## trigonal NpH2P2O6 (space group P-3m1, no. 164)
r2SCAN+rVV10 results
magnetisation: 0.24 T

## rhombohedral URbS2 (space group R-3m, no. 166)
r2SCAN+rVV10 results
magnetisation: 0.31 T
spin polarisation at Fermi level: 100 %

## La6SnO12 (space group P-1)
r2SCAN results
magnetisation: 0.075 T
spin polarisation at Fermi level: -99 %

## triclinic MnNa6F12 (space group P-1, no. 2)
r2SCAN+U results
magnetisation: 0.047 T

## 3R-Ni7Y2
r2SCAN results
magnetisation: 0.16 T
spin polarisation at Fermi level: -41 %
experiment: net moment = 0.0622 μB/atom

## monoclinic PaMgRb2S4 (space group P2/m, no. 10)
r2SCAN+rVV10 results
magnetisation: 0.055 T

## tetragonal NpNBr (space group P4/nmm, no. 129)
r2SCAN+rVV10 results
magnetisation: 0.58 T
spin polarisation at Fermi level: 100 %

## monoclinic Ga2Ba4O (space group P21/m, no. 11)
r2SCAN+rVV10 results
magnetisation: 0.011 T
spin polarisation at Fermi level: 0.0 %

## tetragonal AlCoTi2 (space group I4/mmm, no. 139)
r2SCAN results
magnetisation: 0.12 T
spin polarisation at Fermi level: 42 %